Simulation summary

r2SCAN run on Ga₂Pt₉Hf (P4/mmm, tetragonal) finished: volume = 15 Å³ per atom
r2SCAN run on Ga₃RhSc₃ (C2/m, monoclinic) finished: volume = 19 Å³ per atom
r²SCAN+U run on Ni2Fe3W(PO4)6 (R3) finished: volume = 12 Å³ per atom
r2SCAN run on Ni₂Lu₇Te₂ (Imm2, orthorhombic) finished: volume = 24 Å³ per atom [lab value: volume = 24.54 Å³/atom (diffraction)]